* Mo2 S6 W1 (P3m1), [11-20] axis strained uniaxially by +2%: PBE0@PBE calculated band gap 1.94 eV
* Ge2TeSe (R3m), -3% biaxial strain in the (0001) plane, other dimensions held: PBE0 calculated band gap 0.51 eV
* Mg1 O4 Zn3 (Cm), [001] axis strained uniaxially by -0.5%: HSE06@PBE calculated band gap 3.12 eV; vs experiment: Mg1 O4 Zn3 (alloy, P63mc): band gap = 3.83 eV (film, optical absorption)
* GaAl6 (C2/m): PBEsol calculated band gap 0.00 eV